With rev-vdW-DF2, we obtain for ilmenite-type MgTiO3 a volume of 10 Å³ per atom. Experimentally, MgTiO3 (R-3) has a volume of 10.26 Å³/atom (diffraction). With AM05, we obtain for Hg4Se3S (P-43m, no. 215) a bulk modulus of 51 GPa.